As measured, ZnWO4 (P2/c) has a volume of 11.03 Å³/atom (diffraction). When zinc tungstate [P2/c] is calculated with r2SCAN meta-GGA, the average volume per atom is 11.0 A^3/atom.

We ran r2SCAN+rVV10 on As₂SO₆ [P2₁2₁2] and found that its exfoliation energy per unit area is 21.6 meV/Å², its E_exfol/atom is 64 meV atom⁻¹, its single-layer ionisation potential is 7.53 eV, its monolayer electron affinity is 2.50 eV and its monolayer thickness excluding van der Waals radii is 3.16 Å.

When a N_O center in magnesium selenate [Cmcm] (site 8g at 0.25 0.47 0.25, in equilibrium with the phases into which the crystal would decompose) is calculated with r2SCAN with HSE06 band edges (remark: further charges may be stable), the defect formation energy at the valence band maximum (q = 0) is 5.06 eV and the defect formation energy at the valence band maximum (q = -1) is 7.97 eV.

We ran r2SCAN meta-GGA on SrZn₅ (101) [Pnma] (outermost layer Sr, subsurface Zn) and found that its directionally averaged tensile surface stress is 0.9 N/m.